DFT results

- NaPF6 in R-3: PBE0@PBE calculated minimum direct band gap 10.70 eV
- YAlN2 in P3m1: MS2 hole effective mass (harmonic mean over directions) 1.951 mₑ
- zincblende HgSe, biaxial ε∥ = -1.2%, (111) plane: Stillinger-Weber (force field) lowest optical phonon frequency at Γ (imaginary shown as negative) 218.4 1/cm
- Sc2YAlO6 in P-6m2: MACE-MPA-0 (machine-learned potential) (remark: without LO-TO splitting) top zone-centre optical mode 787 1/cm
- ZnSnF6 in Pm: PBE+D3(BJ) ΔHf -2.27 eV/atom
- PtNiTe2 in P-3m1, +0.75% strain applied along the [1-100] axis: DFT-PBE density of electronic states g(E) within roughly 0.2 eV on either side of the Fermi level 0.648 states/eV per atom, elastic strain energy 0.155 meV atom⁻¹, uniaxial stress (tension positive) 0.407 GPa
- ordered InP0.25As0.75 in Cm: AM05 (remark: doubtful: it includes the strain energy of another functional's geometry) ΔHf -0.20 eV/atom
- GeSc2Se2Te2 in I-4m2: DFT-PBEsol volume 25.1 Å^3/atom
- SnPbSSe, 2D form: DFT-PBE (remark: doubtful) ionization potential (IP) 3.62 eV
- VHfTaC3 in P3m1, biaxial ε∥ = +1%, (0001) plane: DFT-PBE strain perpendicular to the (0001) plane -0.609 %
- Cd4SiS6 in Cc: DFT-PBEsol volume 22.6 Å^3/atom [observed: volume 22.78 Å³/atom (diffraction)]
- SnGe2SiO8 in Cmmm: DFT-PBE (remark: doubtful: it includes the strain energy of another functional's geometry) ΔHf -1.74 eV/atom
- Li2ZnTiH8 in P-1, -1.5% strain applied along the [001] axis: DFT-PBEsol (remark: doubtful) hole effective mass (harmonic mean over directions) 1.281 mₑ
- Ni3Pd in Cmmm, at a pressure of 16 GPa: WC magnetic moment per atom 0.49 μB/atom [observed: Ni0.75Pd0.25 (alloy, Fm-3m) at ambient pressure: saturation moment per atom 0.59 μB]
- cubic Laves phase MgZn2, relaxed from Fd-3m: DFT-PBE mass per unit volume 5.135 g/cm^3, mean nearest-neighbour distance 2.758 Å, lattice constant a 7.375 Å, shortest Zn–X distance (X any atom) 2.607 Å [observed: MgZn2 (η', distorted Ni2In (B8_2) type, P21/m): density 4.34 g/cm³ (density from lattice constants, precipitate in Al-Zn-Mg alloy, electron diffraction)]
- MgCrO4 in Cmcm, -2% uniaxial strain along [001]: DFT-PBEsol distance from Mg to its farthest first-shell neighbor 2.083 Å, average lateral strain 0.372 %
- MoReS4, sheet: SevenNet-0 (machine-learned potential) ΔHf -0.66 eV/atom
- Sb2O3 in Fdd2: PBE+D4 (remark: doubtful) CBM effective mass 1.13 mₑ
- CdHgZnS3 in P3m1: Stillinger-Weber (force field) (remark: without LO-TO splitting) top zone-centre optical mode 444 1/cm
- Sr2TiCrTe6 in P-3m1: MACE-MPA-0 (machine-learned potential) ΔHf -0.84 eV/atom
- SiO2 in C2, +2% biaxial strain in the (001) plane: Tersoff (force field) volume 19.0 Å^3/atom [observed: unstrained SiO2 (P3221): volume 12.56 Å³/atom (diffraction)]
- SnSiO4 in Cmmm, +3% biaxial strain in the (001) plane, other dimensions held: DFT-PBEsol lowest optical phonon frequency at Γ (imaginary shown as negative) 162.0 1/cm, relative permittivity εr (electronic contribution, averaged over directions) 4.340, isotropically averaged refractive index n(λ → ∞) 2.083
- CoV2RuO6 in R3: DFT (LDA) (remark: doubtful: it includes the strain energy of another functional's geometry) ΔHf -1.97 eV/atom
- TaSi5C6 in P3m1, biaxial ε∥ = -0.8%, (11-20) plane: DFT-r2SCAN strain perpendicular to the (11-20) plane 0.323 %
- ordered Sn0.25Si0.75O2 in C2, biaxial ε∥ = -1.2%, (001) plane: DFT-PBEsol calculated minimum direct band gap 3.498 eV
- defect chalcopyrite ZnIn2Te4, biaxial ε∥ = -0.8%, (001) plane: DFT-PBE lattice constant a 6.199 Å, lattice parameter c 12.71 Å, mass per unit volume 5.476 g/cm^3, mean nearest-neighbour distance 2.737 Å, shortest center-to-vertex distance in the Te coordination polyhedron 2.693 Å, distance from Te to its farthest first-shell neighbor 2.851 Å [observed: unstrained ZnIn2Te4 (defect chalcopyrite, I-4): a = 6.122, c = 12.24 Å (298 K), density 5.83 g/cm³]
- In3GaTe2Se2 in P3m1, -1.5% uniaxial strain along [1-100]: r2SCAN+rVV10 (remark: without LO-TO splitting) top zone-centre optical mode 253 1/cm
- Co5Pt3Ni2 in P4/mmm: DFT-PBEsol mass per unit volume 13.82 g/cm^3, mean nearest-neighbour distance 2.528 Å, lattice constant a 2.609 Å, lattice parameter c 17.60 Å, mean bond length between the Co site and its 12 nearest neighbours 2.571 Å
- Ba2ZrTiO6 in Fm-3m: WC (remark: doubtful: it includes the strain energy of another functional's geometry) E − E(P4/mmm) -11.27 meV atom⁻¹
- TaP in Fm-3m: MACE-MPA-0 (machine-learned potential) volume 14.8 Å^3/atom
- FeCo2NiB4 in Pm, +2% strain applied along the [010] axis: DFT-PBEsol lattice constant a 3.884 Å, lattice constant b 3.109 Å, lattice parameter c 5.060 Å, mass per unit volume 7.494 g/cm^3, mean nearest-neighbour distance 1.954 Å, shortest center-to-vertex distance in the Co coordination polyhedron 2.022 Å
- Bi3As5O12 in P1: PBE+D3(BJ) (remark: doubtful) hole effective mass (harmonic mean over directions) 3.229 mₑ